Relaxed structures from a DFT study of Bi on Se's site in GeSe (Pnma)

They can include metastable forms and reference structures, such as a clean host or a free molecule. Learned potentials proposed many of the starting structures, and made any amorphous part.

A periodic cell (BiGe48Se47, charge -1), relaxed in r2SCAN+rVV10:
96
Lattice="-10.9665 0 9.0978 10.9665 0 9.0978 0 11.3908 9.0978" pbc="T T T"
Se -1.59 0.952 2.331
Ge -1.316 2.839 4.037
Bi 4.019 0.962 4.631
Ge 1.272 0.958 5.146
Ge 1.353 4.761 5.072
Ge -4.16 0.948 6.283
Se 1.56 2.894 6.827
Se 1.615 6.664 6.759
Se -1.665 0.947 6.891
Se -1.64 4.748 6.876
Ge 4.062 2.865 7.324
Ge -1.365 2.85 8.577
Ge -1.357 6.651 8.574
Se 3.858 0.957 9.013
Se -7.087 0.955 9.067
Se 7.137 2.839 9.149
Se 3.845 4.779 9.064
Se -3.856 6.656 9.135
Se -3.863 2.854 9.159
Ge -9.58 0.957 9.637
Ge 1.362 0.957 9.599
Ge 1.353 4.768 9.629
Ge 1.339 8.552 9.626
Ge 6.857 4.737 10.839
Ge -4.111 8.551 10.838
Ge -4.119 0.947 10.862
Ge 6.872 0.95 10.851
Ge -4.152 4.749 10.853
Se 1.636 2.848 11.307
Se -9.297 2.873 11.313
Se 1.616 6.656 11.346
Se 1.669 10.434 11.314
Se -1.608 0.948 11.412
Se -1.618 4.753 11.408
Se -1.612 8.546 11.414
Ge -6.786 2.986 11.843
Ge 4.179 10.325 11.844
Ge 4.132 2.844 11.898
Ge 4.115 6.631 11.907
Ge -6.853 6.676 11.91
Ge -1.306 2.853 13.103
Ge -1.338 6.646 13.106
Ge -1.316 10.451 13.131
Se 3.846 0.953 13.595
Se 3.855 4.73 13.599
Se -7.106 4.805 13.609
Se 3.861 8.496 13.607
Se -7.109 8.577 13.6
Se 7.126 2.844 13.692
Se -3.801 2.868 13.659
Se 7.125 6.64 13.689
Se -3.842 6.653 13.688
Se -3.839 10.444 13.692
Ge 1.332 0.955 14.193
Ge 1.354 4.736 14.171
Ge 1.355 8.549 14.17
Ge -4.2 0.948 15.314
Ge -4.111 4.743 15.381
Ge 6.835 4.745 15.388
Ge -4.131 8.543 15.388
Ge 6.852 8.545 15.383
Se -1.608 0.948 15.948
Se 1.632 2.849 15.887
Se 1.618 6.644 15.854
Se 1.561 10.413 15.927
Se -1.613 4.744 15.959
Se -1.638 8.544 15.972
Se 9.351 8.543 15.963
Ge -6.851 6.647 16.437
Ge 4.117 6.657 16.433
Ge 4.065 10.443 16.419
Ge 4.136 2.856 16.455
Ge -6.829 10.446 16.457
Ge -1.33 2.83 17.642
Ge 9.636 10.457 17.646
Ge -1.357 6.64 17.667
Ge -1.367 10.44 17.68
Se 3.846 4.771 18.121
Se -7.122 8.533 18.125
Se -3.855 6.634 18.232
Se 3.848 8.524 18.159
Se 7.135 10.452 18.248
Se -3.865 10.435 18.254
Ge 1.34 4.751 18.718
Ge 1.357 8.534 18.724
Ge -4.151 8.539 19.948
Se 1.617 6.646 20.439
Se 1.638 10.456 20.401
Se -1.611 4.742 20.512
Se -1.62 8.532 20.506
Ge 4.135 10.458 20.992
Ge -1.338 6.64 22.205
Ge -1.307 10.433 22.201
Se -3.802 10.419 22.758
Ge 1.355 8.568 23.269
Se 1.634 10.452 24.986

A periodic cell (BiGe48Se47, charge +1), relaxed in r2SCAN+rVV10:
96
Lattice="-10.9665 0 9.0978 10.9665 0 9.0978 0 11.3908 9.0978" pbc="T T T"
Se -1.656 0.939 2.294
Ge -1.378 2.838 3.992
Bi 3.901 1.162 4.83
Ge 1.427 4.726 4.992
Ge 0.601 0.786 5.355
Ge -4.156 0.94 6.241
Se 1.951 2.685 6.495
Se 1.652 6.59 6.777
Se -1.605 0.937 6.94
Se -1.58 4.729 6.853
Ge 4.544 2.866 7.594
Ge -1.335 6.656 8.538
Ge -1.337 2.904 8.623
Se -7.107 0.947 9.093
Se 3.929 0.907 9.092
Se -3.838 2.84 9.123
Se 3.893 4.802 9.14
Se -3.842 6.638 9.112
Se 7.101 2.855 9.181
Ge -9.599 0.979 9.641
Ge 1.411 0.969 9.608
Ge 1.385 4.709 9.618
Ge 1.331 8.518 9.589
Ge 6.798 0.911 10.841
Ge -4.107 0.957 10.849
Ge -4.126 4.739 10.822
Ge -4.14 8.525 10.813
Ge 6.841 4.774 10.886
Se 1.641 2.834 11.338
Se 1.596 6.621 11.305
Se 1.524 10.421 11.31
Se -1.604 0.948 11.403
Se -9.289 2.857 11.365
Se -1.61 4.745 11.399
Se -1.626 8.525 11.405
Ge -6.783 2.993 11.847
Ge 4.135 2.85 11.921
Ge 4.096 6.628 11.893
Ge -6.841 6.746 11.854
Ge 3.917 10.455 12.016
Ge -1.306 2.848 13.094
Ge -1.336 6.632 13.113
Ge -1.401 10.425 13.069
Se -7.061 4.866 13.529
Se 3.858 0.957 13.619
Se 3.856 4.744 13.608
Se 3.782 8.511 13.605
Se -7.116 8.575 13.608
Se -3.804 2.839 13.709
Se 7.109 2.844 13.68
Se -3.841 6.641 13.691
Se 7.114 6.645 13.702
Se -3.873 10.427 13.689
Ge 1.352 0.94 14.204
Ge 1.357 4.722 14.184
Ge 1.29 8.48 14.217
Ge -4.111 4.75 15.384
Ge 6.871 4.747 15.406
Ge -4.131 8.522 15.407
Ge 6.824 8.55 15.396
Ge -4.019 0.973 15.459
Se 1.64 2.842 15.897
Se 1.608 6.603 15.898
Se 9.333 8.552 15.945
Se 1.563 10.357 15.949
Se -1.521 0.95 15.976
Se -1.623 4.75 15.978
Se -1.634 8.528 15.984
Ge 4.129 10.448 16.425
Ge 4.129 2.845 16.484
Ge 4.115 6.64 16.457
Ge -6.824 6.668 16.487
Ge -6.842 10.452 16.48
Ge -1.329 2.858 17.663
Ge -1.355 6.637 17.693
Ge -1.339 10.367 17.734
Ge 9.638 10.424 17.671
Se 3.845 4.752 18.159
Se 3.847 8.53 18.154
Se -7.124 8.567 18.188
Se -3.844 10.448 18.239
Se 7.124 10.431 18.222
Se -3.864 6.656 18.269
Ge 1.35 8.55 18.718
Ge 1.345 4.748 18.758
Ge -4.162 8.568 19.959
Se 1.615 6.669 20.439
Se 1.625 10.465 20.404
Se -1.616 4.749 20.522
Se -1.654 8.555 20.541
Ge 4.123 10.459 21.009
Ge -1.349 6.659 22.236
Ge -1.376 10.455 22.225
Se -3.896 10.491 22.815
Ge 1.36 8.527 23.305
Se 1.633 10.434 25.006

A periodic cell (BiGe24Se23, charge -1), relaxed in r2SCAN+rVV10 with forces of up to 0.19 eV/Å left:
48
Lattice="0 -3.7969 -9.0978 0 -11.3908 0 -10.9665 0 -4.5489" pbc="T T T"
Se -9.217 -12.288 -11.454
Se -9.293 -8.511 -11.5
Se -9.224 -4.749 -11.486
Ge -6.728 -12.169 -10.884
Ge -6.714 -4.779 -10.868
Ge -6.822 -8.479 -10.836
Ge -1.34 -8.6 -9.648
Se -7.142 -10.342 -9.169
Se -7.141 -6.631 -9.166
Se -3.721 -12.414 -9.011
Se -3.8 -8.631 -9.024
Se -3.758 -4.853 -9.024
Bi -6.969 -2.776 -9.001
Ge -9.634 -10.431 -8.598
Ge -9.64 -6.614 -8.621
Ge -9.69 -2.813 -8.571
Ge -4.117 -2.952 -7.356
Ge -4.087 -10.539 -7.335
Ge -4.096 -6.747 -7.332
Se -9.36 -12.267 -6.878
Se -9.342 -8.526 -6.939
Se -9.366 -4.753 -6.904
Se -1.613 -10.508 -6.723
Se -1.612 -6.722 -6.742
Se -1.602 -2.928 -6.726
Ge -6.888 -4.709 -6.363
Ge -6.863 -12.279 -6.336
Ge -6.866 -8.495 -6.324
Ge -1.302 -8.609 -5.056
Ge -1.287 -12.447 -5.02
Ge -1.317 -4.806 -5.033
Se -7.235 -6.604 -4.697
Se -7.155 -2.827 -4.697
Se -7.167 -10.384 -4.623
Se -3.828 -4.862 -4.552
Se -3.812 -12.432 -4.524
Se -3.807 -8.627 -4.519
Ge -9.677 -6.634 -4.055
Ge -9.633 -2.821 -4.071
Ge -9.62 -10.409 -4
Ge -4.173 -10.541 -2.852
Ge -4.308 -2.952 -2.877
Ge -4.209 -6.742 -2.837
Se -1.698 -10.524 -2.209
Se -1.697 -6.713 -2.213
Se -1.769 -2.927 -2.218
Ge -1.269 -8.603 -0.559
Ge -1.31 -1.049 -0.556

A periodic cell (BiGe24Se23, charge +1), relaxed in r2SCAN+rVV10 with forces of up to 0.13 eV/Å left:
48
Lattice="0 -3.7969 -9.0978 0 -11.3908 0 -10.9665 0 -4.5489" pbc="T T T"
Se -9.27 -8.503 -11.572
Se -9.232 -12.281 -11.506
Se -9.267 -4.741 -11.535
Ge -6.797 -12.188 -10.794
Ge -6.836 -8.458 -10.837
Ge -6.888 -4.757 -10.758
Ge -1.314 -12.366 -9.608
Ge -1.331 -8.628 -9.56
Ge -1.268 -4.724 -9.621
Se -7.184 -10.324 -9.182
Se -7.23 -6.637 -9.151
Se -3.749 -4.814 -9.057
Se -3.79 -12.427 -9.003
Se -3.807 -8.59 -9.03
Bi -7.192 -2.736 -8.892
Ge -9.666 -10.445 -8.58
Ge -9.713 -6.66 -8.518
Ge -10.363 -2.974 -8.214
Ge -4.122 -6.695 -7.357
Ge -4.131 -10.51 -7.346
Ge -4.04 -2.952 -7.325
Se -9.188 -12.347 -6.953
Se -9.297 -8.566 -6.874
Se -1.625 -10.482 -6.75
Se -9.273 -4.787 -6.841
Se -1.572 -2.905 -6.762
Se -1.631 -6.673 -6.745
Ge -6.648 -12.249 -6.253
Ge -6.79 -8.481 -6.318
Ge -6.562 -4.624 -6.302
Ge -1.275 -12.367 -5.094
Ge -1.276 -8.575 -5.064
Ge -1.347 -4.79 -5.08
Se -7.121 -6.572 -4.69
Se -7.055 -10.357 -4.57
Se -7.047 -2.781 -4.637
Se -3.754 -12.403 -4.522
Se -3.762 -8.598 -4.512
Se -3.815 -4.82 -4.49
Ge -9.572 -6.601 -4.151
Ge -9.512 -10.395 -4.083
Ge -9.546 -2.815 -4.149
Ge -4.198 -2.893 -2.866
Ge -4.135 -10.507 -2.839
Ge -4.197 -6.76 -2.81
Se -1.647 -10.458 -2.213
Se -1.698 -6.69 -2.171
Se -1.632 -2.896 -2.172

A periodic cell (BiGe48Se47, charge +1), relaxed in r2SCAN+rVV10:
96
Lattice="-10.9665 0 9.0978 10.9665 0 9.0978 0 11.3908 9.0978" pbc="T T T"
Se -1.642 0.958 2.291
Ge -1.37 2.855 4
Bi 3.894 1.125 4.838
Ge 1.42 4.738 5.007
Ge 0.556 0.764 5.36
Ge -4.176 0.952 6.234
Se 1.909 2.702 6.515
Se 1.649 6.602 6.784
Se -1.614 0.949 6.945
Se -1.584 4.748 6.854
Ge 4.433 2.861 7.528
Ge -1.329 6.676 8.539
Ge -1.331 2.928 8.626
Se -7.094 0.945 9.117
Se 3.924 0.914 9.071
Se -3.834 2.852 9.128
Se 3.887 4.79 9.139
Se -3.84 6.65 9.109
Se 7.115 2.875 9.169
Ge 1.408 0.955 9.61
Ge 1.387 4.704 9.62
Ge 1.34 8.51 9.61
Ge -9.59 0.971 9.663
Ge 6.811 0.942 10.831
Ge -4.128 4.753 10.827
Ge -4.144 8.541 10.806
Ge -4.109 0.969 10.855
Ge 6.845 4.777 10.885
Se 1.649 2.826 11.335
Se 1.601 6.61 11.319
Se 1.544 10.416 11.332
Se -1.599 0.967 11.403
Se -9.279 2.847 11.393
Se -1.606 4.758 11.398
Se -1.623 8.54 11.404
Ge 4.146 2.846 11.928
Ge -6.764 2.983 11.888
Ge 4.105 6.62 11.904
Ge -6.829 6.736 11.879
Ge 3.95 10.429 12.014
Ge -1.302 2.867 13.097
Ge -1.329 6.648 13.114
Ge -1.399 10.444 13.059
Se 3.866 0.953 13.628
Se 3.868 4.734 13.62
Se -7.055 4.86 13.566
Se 3.798 8.499 13.62
Se -7.106 8.578 13.625
Se -3.805 2.854 13.713
Se 7.11 2.856 13.676
Se -3.838 6.655 13.688
Se 7.115 6.658 13.708
Se -3.865 10.44 13.681
Ge 1.356 0.94 14.222
Ge 1.367 4.712 14.204
Ge 1.294 8.463 14.216
Ge -4.111 4.766 15.389
Ge 6.859 4.754 15.41
Ge -4.135 8.537 15.403
Ge 6.821 8.566 15.404
Ge -4.013 0.995 15.47
Se 1.645 2.836 15.919
Se 1.616 6.6 15.913
Se 9.336 8.571 15.943
Se 1.557 10.343 15.944
Se -1.512 0.973 15.982
Se -1.616 4.768 15.983
Se -1.632 8.543 15.984
Ge 4.136 10.445 16.423
Ge 4.139 2.843 16.504
Ge 4.126 6.637 16.474
Ge -6.816 6.658 16.496
Ge -6.828 10.451 16.499
Ge -1.321 2.886 17.679
Ge -1.349 6.656 17.696
Ge -1.337 10.378 17.742
Ge 9.644 10.446 17.674
Se 3.859 4.75 18.182
Se 3.853 8.528 18.164
Se -7.114 8.557 18.196
Se 7.126 10.449 18.217
Se -3.845 10.457 18.247
Se -3.862 6.667 18.276
Ge 1.357 8.539 18.734
Ge 1.354 4.735 18.784
Ge -4.168 8.577 19.966
Se 1.632 10.461 20.413
Se -1.604 4.765 20.531
Se 1.624 6.666 20.46
Se -1.656 8.571 20.55
Ge 4.133 10.455 21.017
Ge -1.346 6.676 22.247
Ge -1.372 10.479 22.227
Se -3.896 10.509 22.824
Ge 1.361 8.536 23.313
Se 1.643 10.437 25.022

A periodic cell (BiGe24Se23, charge +1), relaxed in r2SCAN+rVV10:
48
Lattice="0 -3.7969 -9.0978 0 -11.3908 0 -10.9665 0 -4.5489" pbc="T T T"
Se -9.258 -8.528 -11.565
Se -9.205 -12.303 -11.511
Se -9.219 -4.731 -11.525
Ge -6.766 -12.199 -10.79
Ge -6.836 -8.49 -10.783
Ge -6.791 -4.814 -10.797
Ge -1.362 -12.382 -9.606
Ge -1.313 -4.726 -9.597
Ge -1.361 -8.651 -9.545
Se -7.232 -10.359 -9.139
Se -7.27 -6.655 -9.132
Se -3.833 -12.448 -9.011
Se -3.836 -8.612 -9.015
Se -3.788 -4.832 -9.038
Bi -7.318 -2.802 -8.98
Ge -9.736 -10.433 -8.566
Ge -9.766 -6.652 -8.531
Ge -10.342 -2.889 -8.169
Ge -4.178 -10.54 -7.349
Ge -4.129 -6.72 -7.332
Ge -4.063 -2.965 -7.311
Se -9.356 -8.55 -6.884
Se -9.366 -12.279 -6.832
Se -1.664 -10.504 -6.756
Se -9.355 -4.798 -6.807
Se -1.59 -2.909 -6.767
Se -1.627 -6.69 -6.75
Ge -6.832 -12.305 -6.357
Ge -6.835 -8.481 -6.371
Ge -6.76 -4.604 -6.398
Ge -1.303 -12.379 -5.094
Ge -1.304 -8.597 -5.071
Ge -1.333 -4.796 -5.08
Se -7.146 -6.562 -4.744
Se -7.106 -2.796 -4.689
Se -7.094 -10.386 -4.649
Se -3.78 -12.427 -4.524
Se -3.79 -8.616 -4.522
Se -3.806 -4.835 -4.529
Ge -9.535 -10.41 -4.083
Ge -9.571 -6.627 -4.135
Ge -9.576 -2.824 -4.101
Ge -4.186 -10.527 -2.855
Ge -4.198 -2.929 -2.882
Ge -4.228 -6.758 -2.846
Se -1.704 -10.474 -2.204
Se -1.739 -6.704 -2.169
Se -1.653 -2.91 -2.145

A periodic cell (BiGe24Se23, charge +1), relaxed in r2SCAN+rVV10:
48
Lattice="0 -3.7969 -9.0978 0 -11.3908 0 -10.9665 0 -4.5489" pbc="T T T"
Ge -9.553 -6.569 -13.052
Se -9.094 -12.27 -11.528
Se -9.195 -8.496 -11.489
Se -9.079 -4.611 -11.41
Ge -6.609 -12.135 -10.794
Ge -6.748 -8.461 -10.703
Ge -6.569 -4.815 -10.739
Ge -1.391 -12.394 -9.604
Ge -1.374 -4.75 -9.561
Ge -1.358 -8.644 -9.549
Se -7.191 -10.349 -9.08
Se -7.234 -6.609 -9.05
Bi -7.425 -2.761 -9.083
Se -3.853 -12.441 -9.006
Se -3.822 -8.628 -8.997
Se -3.825 -4.837 -8.977
Ge -9.721 -10.4 -8.589
Ge -9.77 -6.611 -8.558
Ge -10.253 -2.807 -8.254
Ge -4.134 -10.54 -7.326
Ge -4.055 -6.756 -7.276
Ge -4.055 -2.954 -7.269
Se -9.383 -8.498 -6.897
Se -9.53 -12.219 -6.774
Se -1.615 -10.505 -6.781
Se -1.534 -6.71 -6.779
Se -9.492 -4.743 -6.771
Se -1.554 -2.879 -6.793
Ge -6.846 -8.439 -6.475
Ge -7.046 -12.336 -6.431
Ge -6.996 -4.555 -6.445
Ge -1.275 -12.37 -5.101
Ge -1.255 -8.605 -5.093
Ge -1.232 -4.77 -5.123
Se -7.059 -10.397 -4.769
Se -7.079 -6.494 -4.807
Se -7.118 -2.764 -4.683
Se -3.696 -4.823 -4.594
Se -3.752 -12.432 -4.54
Se -3.752 -8.613 -4.543
Ge -9.491 -10.391 -4.061
Ge -9.521 -6.603 -4.093
Ge -4.191 -10.528 -2.893
Ge -4.166 -6.719 -2.899
Ge -4.157 -2.965 -2.915
Se -1.748 -10.496 -2.181
Se -1.717 -6.702 -2.181
Se -1.69 -2.909 -2.112

A periodic cell (BiGe48Se47, charge +3), relaxed in r2SCAN+rVV10:
96
Lattice="-10.9665 0 9.0978 10.9665 0 9.0978 0 11.3908 9.0978" pbc="T T T"
Se -1.685 0.988 2.287
Ge -1.431 2.904 3.992
Ge 0.208 0.788 5.324
Bi 3.655 0.585 5.36
Ge -4.283 0.978 6.211
Se 1.942 2.681 6.433
Se 1.64 6.572 6.728
Se -1.575 4.75 6.874
Se -1.723 0.956 6.998
Ge 4.419 2.926 7.556
Ge -1.316 6.658 8.573
Ge -1.339 2.94 8.659
Se -7.144 0.915 9.063
Se -3.846 2.844 9.146
Se 3.903 4.836 9.137
Se 4.011 1.03 9.201
Se 7.112 2.884 9.151
Se -3.835 6.633 9.182
Ge -9.637 0.96 9.641
Ge 1.443 0.99 9.625
Ge 1.396 4.729 9.632
Ge 1.325 8.524 9.619
Ge 6.821 4.812 10.835
Ge -4.114 0.948 10.875
Ge 6.766 1.052 10.92
Ge -4.093 4.723 10.855
Ge -4.148 8.448 10.957
Se 1.603 6.635 11.324
Se -1.608 0.956 11.404
Se -9.345 2.806 11.402
Se 1.635 2.865 11.356
Se 1.514 10.433 11.351
Ge -6.827 3.184 11.491
Se -1.621 4.725 11.453
Se -1.62 8.537 11.465
Ge -6.845 6.825 11.816
Ge 4.138 2.898 11.942
Ge 4.119 6.645 11.898
Ge 3.953 10.523 11.917
Ge -1.376 2.822 13.147
Ge -1.496 10.481 13.057
Ge -1.349 6.617 13.187
Se -7.05 4.819 13.389
Se 3.857 1 13.649
Se 3.875 4.795 13.641
Se -7.122 8.601 13.618
Se 3.863 8.597 13.591
Se 7.059 2.897 13.685
Se -3.864 6.641 13.709
Se 7.103 6.664 13.718
Se -3.922 10.455 13.68
Se -3.901 2.809 13.753
Ge -9.524 4.718 14.02
Ge 1.364 8.473 14.149
Ge 1.347 0.992 14.22
Ge 1.388 4.787 14.242
Ge -4.127 4.75 15.427
Ge 6.867 4.773 15.448
Ge -4.121 8.529 15.425
Ge 6.844 8.558 15.38
Ge -3.981 0.945 15.473
Se 1.644 10.504 15.703
Se 1.625 2.883 15.941
Se -1.511 0.963 15.986
Se -1.617 4.75 15.97
Se 1.687 6.675 15.975
Se -1.609 8.565 15.961
Se 9.327 8.552 15.963
Ge -6.898 10.438 16.431
Ge 4.111 2.839 16.515
Ge -6.844 6.688 16.453
Ge 4.186 6.706 16.543
Ge 4.994 10.499 16.899
Ge 9.712 10.43 17.632
Ge -1.32 2.881 17.691
Ge -1.351 6.653 17.666
Ge -1.395 10.37 17.765
Se -3.863 6.682 18.218
Se -7.139 8.564 18.156
Se 3.94 8.565 18.23
Se -3.883 10.453 18.242
Se 3.838 4.709 18.293
Se 7.152 10.441 18.408
Ge 1.391 8.651 18.691
Ge 1.271 4.763 18.811
Ge -4.162 8.56 19.945
Se 1.591 6.738 20.404
Se 1.612 10.508 20.437
Se -1.624 4.796 20.505
Se -1.65 8.565 20.515
Ge 4.106 10.506 21.034
Ge -1.346 6.689 22.228
Ge -1.36 10.453 22.206
Se -3.89 10.482 22.813
Ge 1.344 8.526 23.273
Se 1.577 10.437 24.994

A periodic cell (BiGe24Se23, charge +3), relaxed in r2SCAN+rVV10:
48
Lattice="0 -3.7969 -9.0978 0 -11.3908 0 -10.9665 0 -4.5489" pbc="T T T"
Ge -9.515 -10.578 -12.976
Se -9.551 -4.834 -11.538
Se -9.353 -8.579 -11.449
Se -9.458 -12.597 -11.284
Ge -6.84 -8.309 -10.882
Ge -7.155 -4.74 -10.881
Ge -5.797 -11.81 -10.572
Bi -7.604 -13.664 -9.485
Ge -1.298 -8.7 -9.469
Ge -1.378 -4.733 -9.525
Se -7.278 -6.5 -9.157
Se -6.939 -10.119 -9.132
Se -3.883 -4.854 -9.054
Se -3.862 -12.401 -8.964
Se -3.789 -8.652 -9.006
Ge -9.449 -10.472 -8.686
Ge -9.729 -6.732 -8.508
Ge -10.575 -3.088 -8.169
Ge -4.142 -10.461 -7.266
Ge -4.203 -6.765 -7.347
Ge -4.251 -3.027 -7.328
Se -8.986 -12.527 -7.19
Se -9.223 -8.634 -6.91
Se -1.7 -6.729 -6.761
Se -1.758 -2.933 -6.809
Se -1.651 -10.547 -6.75
Se -9.478 -4.908 -6.722
Ge -6.751 -8.533 -6.216
Ge -6.936 -4.696 -6.214
Ge -6.483 -12.306 -6.035
Ge -1.366 -4.818 -5.166
Ge -1.372 -12.449 -5.118
Ge -1.25 -8.622 -5.082
Se -3.831 -4.792 -4.553
Se -3.873 -12.453 -4.453
Se -7.119 -10.407 -4.501
Se -3.736 -8.647 -4.503
Se -7.061 -6.629 -4.516
Se -7.206 -2.829 -4.493
Ge -9.626 -10.529 -4.095
Ge -9.715 -2.948 -4.109
Ge -3.962 -6.719 -2.937
Ge -4.13 -10.521 -2.775
Ge -4.217 -2.973 -2.815
Se -1.652 -10.54 -2.216
Se -1.599 -6.723 -2.164
Se -1.687 -2.959 -2.055
Ge -1.317 -8.654 -0.55

A periodic cell (BiGe48Se47, charge +3), relaxed in r2SCAN+rVV10:
96
Lattice="-10.9665 0 9.0978 10.9665 0 9.0978 0 11.3908 9.0978" pbc="T T T"
Se -1.69 0.938 2.239
Ge -1.404 2.813 3.956
Bi 3.413 1.467 4.318
Ge 0.372 0.762 5.391
Ge -4.24 0.966 6.207
Se 1.899 2.742 6.484
Se -1.552 4.745 6.788
Se 1.686 6.628 6.755
Se -1.673 0.942 6.983
Ge 4.436 2.876 7.53
Ge -1.286 6.68 8.46
Ge -1.302 2.949 8.591
Se -7.12 0.965 9.13
Se 3.884 0.959 9.097
Se -3.812 2.869 9.086
Se 7.065 2.867 9.12
Se 3.917 4.781 9.104
Se -3.835 6.676 9.068
Ge 1.34 8.465 9.52
Ge 1.369 1.003 9.629
Ge 1.405 4.717 9.581
Ge -9.621 0.944 9.677
Ge -4.002 4.787 10.705
Ge 6.758 0.929 10.784
Ge -4.073 0.976 10.837
Ge -4.165 8.562 10.778
Ge 6.84 4.761 10.871
Se 1.619 2.872 11.343
Se 1.594 6.615 11.274
Se 1.466 10.348 11.263
Se -1.582 0.972 11.372
Se -1.57 4.787 11.364
Se -1.643 8.558 11.392
Se -9.3 2.642 11.571
Ge 4.127 2.887 11.936
Ge 4.095 6.628 11.898
Ge -6.778 6.865 11.884
Ge 3.86 10.389 11.947
Ge -5.779 3.317 12.223
Ge -1.214 2.875 13.007
Ge -1.451 10.465 13.031
Ge -1.312 6.687 13.112
Se 3.863 1.006 13.642
Se 7.077 2.85 13.649
Se 3.861 4.773 13.633
Se -6.911 5.041 13.639
Se 7.106 6.629 13.648
Se 3.772 8.544 13.609
Se -7.091 8.665 13.638
Se -3.809 6.685 13.698
Se -3.891 10.453 13.68
Se -3.772 2.92 13.799
Ge -9.485 4.782 14.057
Ge 1.367 0.984 14.24
Ge 1.368 4.736 14.224
Ge 1.257 8.467 14.261
Ge 6.82 8.528 15.341
Ge -4.097 0.902 15.447
Ge 6.879 4.744 15.379
Ge -4.135 8.56 15.416
Ge -4.08 4.881 15.483
Se -1.611 0.975 15.932
Se 1.621 2.875 15.95
Se 9.336 8.568 15.878
Se -1.595 4.768 15.983
Se 1.621 6.595 15.961
Se -1.63 8.541 15.996
Se 1.478 10.37 15.961
Ge 4.028 10.526 16.401
Ge 4.117 2.85 16.517
Ge 4.139 6.638 16.492
Ge -6.772 6.696 16.492
Ge -6.85 10.494 16.498
Ge 9.604 10.44 17.619
Ge -1.369 2.85 17.669
Ge -1.327 6.648 17.707
Ge -1.357 10.359 17.772
Se 3.869 8.623 18.097
Se 7.079 10.45 18.148
Se -7.105 8.585 18.202
Se 3.935 4.741 18.254
Se -3.84 6.664 18.282
Se -3.867 10.465 18.253
Ge 1.355 8.589 18.72
Ge 1.505 4.68 18.949
Ge -4.146 8.566 19.982
Se 1.609 10.495 20.416
Se -1.595 4.729 20.496
Se 1.671 6.69 20.471
Se -1.638 8.561 20.537
Ge 4.116 10.528 21.012
Ge -1.354 6.644 22.22
Ge -1.377 10.464 22.227
Se -3.917 10.486 22.766
Ge 1.372 8.58 23.302
Se 1.613 10.47 25.032

A periodic cell (BiGe24Se23, charge +3), relaxed in r2SCAN+rVV10:
48
Lattice="0 -3.7969 -9.0978 0 -11.3908 0 -10.9665 0 -4.5489" pbc="T T T"
Ge -9.524 -10.535 -12.964
Se -9.51 -4.764 -11.598
Se -9.324 -8.518 -11.451
Se -9.494 -12.555 -11.314
Ge -6.823 -8.204 -10.886
Ge -7.117 -4.591 -10.916
Ge -5.812 -11.685 -10.662
Ge -1.331 -12.47 -9.646
Ge -1.355 -4.73 -9.557
Bi -7.615 -13.553 -9.534
Ge -1.244 -8.677 -9.494
Se -6.924 -10.044 -9.154
Se -7.25 -6.376 -9.202
Se -3.865 -4.859 -9.112
Se -3.894 -12.396 -9.036
Se -3.743 -8.643 -9.048
Ge -9.467 -10.381 -8.663
Ge -9.693 -6.619 -8.545
Ge -10.47 -2.958 -8.171
Ge -4.176 -6.759 -7.391
Ge -4.301 -3.022 -7.412
Ge -4.153 -10.46 -7.323
Se -9.126 -12.356 -7.048
Se -9.186 -8.518 -6.936
Se -1.664 -10.56 -6.769
Se -1.673 -6.721 -6.804
Se -9.411 -4.82 -6.766
Se -1.817 -2.931 -6.814
Ge -6.713 -8.476 -6.21
Ge -6.867 -4.677 -6.191
Ge -6.616 -12.287 -6.131
Ge -1.302 -4.82 -5.197
Ge -1.413 -12.458 -5.118
Ge -1.204 -8.624 -5.139
Se -3.886 -12.459 -4.471
Se -7.119 -10.385 -4.544
Se -3.696 -8.653 -4.536
Se -7.059 -6.62 -4.47
Se -3.8 -4.824 -4.511
Se -7.219 -2.796 -4.54
Ge -9.63 -10.484 -4.173
Ge -9.718 -2.917 -4.121
Ge -3.88 -6.758 -2.964
Ge -4.13 -10.539 -2.797
Ge -4.186 -2.966 -2.792
Se -1.65 -10.53 -2.244
Se -1.552 -6.728 -2.169
Se -1.639 -2.946 -2.088
